[HSE06] LiLuNiSn in No. 216, biaxially strained by +2% in the (001) plane, cell otherwise fixed: minimum optical phonon frequency ω_min at the Γ point (imaginary modes negative) = 133.7 cm⁻¹
[PBEsol+DMFT] Ti3ZnAl3Si2 in No. 189: highest long-lived on-site d-electron moment in the paramagnetic (PM) phase = 0.209 μB, instantaneous d-shell moment (maximum over sites) = 1.675 μB, quasi-particle mass in units of the bare band mass = 1.226
[r2SCAN+D3(BJ)] Sr4Ti3O10 in No. 139, biaxially strained by +1% in the (001) plane, cell otherwise fixed: calculated bandgap = 2.2 eV [experiment: Sr4Ti3O10 (I4/mmm): band gap = 3.39 eV (film, 49.3 nm, in the basal plane, ellipsometry and reflectivity)]
[r²SCAN] Mg6AlSn in No. 38: DOS within ~0.2 eV of EF = 0.320 states/eV per atom
[MS-PBEl] Ta2Pd in No. 69: calculated bandgap = 0.0 eV
[HSE06] LaPt2Cd2 in I4/mmm (remark: doubtful: it includes the strain energy of another functional's geometry): E_f = -0.8 eV/atom
[r²SCAN] InGa3P3Sb in R3m, +1% biaxial strain in the (0001) plane: minimum optical phonon frequency ω_min at the Γ point (imaginary modes negative) = 45.96 cm⁻¹
[HSE06+D3(BJ)] Ti3SSe5 in No. 156: DOS within ~0.2 eV of EF = 0.142 states/eV per atom, G_Hill = 37.57 GPa, E_Hill = 89.10 GPa, c11 = 141.9 GPa, c12 = 29.15 GPa, c13 = 13.60 GPa
[optB88-vdW] L21 TiCu2Al, biaxial ε∥ = +1.6%, (001) plane: volume = 14 Å^3/atom [experiment: unstrained TiCu2Al (Fm-3m): volume = 13.66 Å³/atom (diffraction)]
[r²SCAN] TaHfV2N4 in No. 25: DOS within ~0.2 eV of EF = 0.529 states/eV per atom
[r²SCAN] In4As3P in No. 8: lattice parameter a = 15.87 Å, unit-cell edge length b = 4.277 Å, c = 7.400 Å, ρ = 5.342 g cm⁻³, average nearest-neighbor distance = 2.604 Å, β (conventional cell) = 117.8 °
[HSE06] AuLaO2 in No. 166: calculated bandgap = 3.8 eV
[LDA] Na2AgScCl6 in No. 148: volume = 23 Å^3/atom
[PET-MAD-S 1.6 (machine-learned potential)] K2CdF6 in No. 225: minimum optical phonon frequency ω_min at the Γ point (imaginary modes negative) = 42.38 cm⁻¹
[PET-MAD-S 1.6 (machine-learned potential)] Ti3W3Au2 in R32: compression modulus = 196 GPa
[LDA] CaIrAl4Si2 in No. 123: volume = 17 Å^3/atom
[r²SCAN] ScAuZnAl in No. 216: DOS within ~0.2 eV of EF = 0.273 states/eV per atom, Fermi-surface average of vF = 8.732 10⁵ m/s, orientationally averaged unscreened plasma frequency = 5.793 eV, orientationally averaged ρλ figure of merit = 13.31 10⁻¹⁶ Ω m²
[MACE-MPA-0 (machine-learned potential)] Mg3ZnSi2O8 in No. 8, +2% [001] uniaxial strain (remark: without LO-TO splitting): top zone-centre optical mode = 786 cm⁻¹
[r2SCAN+SOC] NaHgI3 in No. 12: hole effective mass mh* harmonically averaged over directions = 0.592 mₑ
[LDA] V3MoRu2 in No. 123: DOS within ~0.2 eV of EF = 0.941 states/eV per atom
[PBEsol] PtAl3 in Cmcm: compression modulus = 110 GPa
[r²SCAN] BaSrB2S5 in P1: volume = 27 Å^3/atom
[r2SCAN+rVV10] Pb5S3Se2 in No. 166 (remark: doubtful): hole effective mass mh* harmonically averaged over directions = 0.133 mₑ
[PET-MAD-S 1.6 (machine-learned potential)] PbGe7 in No. 156 (remark: without LO-TO splitting): top zone-centre optical mode = 275 cm⁻¹
[LDA] YTiIr2 in No. 123 (remark: without LO-TO splitting): top zone-centre optical mode = 318 cm⁻¹
[PET-OMAD-S (machine-learned potential)] BaInSiH in P3m1: c44 = 36.38 GPa, Voigt-Reuss-Hill Poisson ratio ν_VRH = 0.215, longitudinal acoustic velocity (polycrystalline average) = 4.142 km s⁻¹, isotropic aggregate VS = 2.497 km s⁻¹, ΘD (elastic) = 291.2 K
[PBEsol] ScPt2Si2 in No. 12 (remark: without LO-TO splitting): top zone-centre optical mode = 468 cm⁻¹
[HSE06] Mg2Cd2ZnSe5 in No. 119: calculated smallest direct gap = 2.322 eV
[PBEsol] AgCuSc2S4 in No. 121: hole effective mass mh* harmonically averaged over directions = 1.161 mₑ, G_Hill = 10.04 GPa, E_Hill = 28.79 GPa, c11 = 87.97 GPa, c12 = 77.02 GPa
[r²SCAN] In2GaAlAs4 in P-4m2: ρ = 5.095 g cm⁻³, average nearest-neighbor distance = 2.515 Å, lattice parameter a = 4.162 Å, c = 11.78 Å, mean distance between the arsenic site and the 4 closest atoms = 2.551 Å
[SOGGA] Zr4PdZn in No. 123: volume = 19 Å^3/atom
[PBEsol] Cs3TeO4F in No. 215, biaxial ε∥ = -1.5%, (111) plane: volume = 25 Å^3/atom